Calculated properties

Hf2NbAg [P4/mmm]; DFT (r2SCAN); lattice constant a 3.378 Å; c-axis length 6.936 Å; mass density 11.70 g/cc; mean distance to the closest neighbouring atom 2.929 Å
Heusler AlPd2Hf; DFT (PBEsol); lattice constant a 6.348 Å; mass density 10.86 g/cc; mean distance to the closest neighbouring atom 2.749 Å; minimum distance from Pd to any other atom 2.749 Å; vs lab value: a = 6.376 Å (polycrystal, powder XRD)
PtCoO2 [R-3m], +3% biaxial strain in the (10-10) plane; DFT (r2SCAN); lattice constant a 2.797 Å; c-axis length 18.32 Å; mass density 11.19 g/cc; mean distance to the closest neighbouring atom 1.939 Å; minimum first-shell distance around Co 1.901 Å; longest Co–neighbour distance in the first coordination sphere 1.928 Å; vs lab value: unstrained PtCoO2 (delafossite, R-3m): a = 2.82, c = 17.8 Å
ZnPdRhY [F-43m]; DFT (r2SCAN); lattice constant a 6.475 Å; mass density 8.898 g/cc; mean distance to the closest neighbouring atom 2.804 Å
AuCuGa2O4 [P-6m2], at 4 GPa; hybrid DFT (HSE06); lattice constant a 2.970 Å; c-axis length 11.79 Å; mass density 8.553 g/cc; mean distance to the closest neighbouring atom 1.939 Å
Fe2PbI6 [C2/m]; r2SCAN+rVV10; lattice constant a 17.75 Å; b lattice parameter 4.205 Å; c-axis length 8.796 Å; mass density 5.594 g/cc; mean distance to the closest neighbouring atom 2.858 Å; lattice angle β of the conventional cell 102.4 degrees
Mo4CoNb [Cmm2], +2.4% biaxial strain in the (001) plane; DFT (r2SCAN); lattice constant a 3.315 Å; b lattice parameter 4.421 Å; c-axis length 12.63 Å; mass density 9.614 g/cc; mean distance to the closest neighbouring atom 2.608 Å; minimum first-shell distance around Co 2.464 Å
MgSc2Zn [Cmmm]; DFT (r2SCAN); lattice constant a 4.758 Å; b lattice parameter 4.763 Å; c-axis length 7.396 Å; mass density 3.558 g/cc; mean distance to the closest neighbouring atom 2.948 Å; mean Mg–neighbor distance (14 nearest neighbors) 3.297 Å
GaO [Immm]; DFT (r2SCAN); lattice constant a 3.290 Å; b lattice parameter 3.954 Å; c-axis length 8.229 Å; mass density 5.318 g/cc; mean distance to the closest neighbouring atom 1.945 Å; mean Ga–neighbor distance (4 nearest neighbors) 2.014 Å
AuTi3 [P4/mmm]; DFT (r2SCAN); lattice constant a 2.962 Å; c-axis length 7.759 Å; mass density 8.309 g/cc; mean distance to the closest neighbouring atom 2.854 Å; minimum first-shell distance around Au 2.854 Å; longest Au–neighbour distance in the first coordination sphere 2.962 Å
NbTaSi2C4 [P3m1], -0.8% uniaxial strain along [11-20]; DFT (r2SCAN); lattice constant a 3.217 Å; c-axis length 10.99 Å; mass density 6.402 g/cc; mean distance to the closest neighbouring atom 1.956 Å; minimum first-shell distance around Nb 2.040 Å; longest Nb–neighbour distance in the first coordination sphere 2.210 Å
Zn4SSe2Te [Pmm2]; hybrid DFT (HSE06); lattice constant a 4.070 Å; b lattice parameter 4.071 Å; c-axis length 11.44 Å; mass density 5.073 g/cc; mean distance to the closest neighbouring atom 2.463 Å
In2YCsCl6 [R3]; DFT (PBEsol); lattice constant a 7.776 Å; c-axis length 19.96 Å; mass density 3.165 g/cc; mean distance to the closest neighbouring atom 2.788 Å; mean nearest-neighbor distance dNN(Cl) 2.635 Å
ReLi3O4 [I-42m], at 10 GPa; hybrid DFT (HSE06); lattice constant a 4.928 Å; c-axis length 6.235 Å; mass density 5.946 g/cc; mean distance to the closest neighbouring atom 1.857 Å; minimum first-shell distance around Li 1.908 Å; longest Li–neighbour distance in the first coordination sphere 1.972 Å
Co2VNbTi8 [I4/mmm], +1% biaxial strain in the (001) plane; DFT (PBEsol); lattice constant a 4.353 Å; c-axis length 18.99 Å; mass density 5.951 g/cc; mean distance to the closest neighbouring atom 2.639 Å; minimum first-shell distance around Co 2.580 Å; longest Co–neighbour distance in the first coordination sphere 2.602 Å
Sr2AsCl [R-3m]; hybrid DFT (HSE06); lattice constant a 4.514 Å; c-axis length 21.47 Å; mass density 3.756 g/cc; mean distance to the closest neighbouring atom 3.108 Å